DFT results

formula; functional; computed band gap [eV]; experimental value
chalcopyrite AgGaSe2; B3LYP; 1.44; band gap = 1.83 eV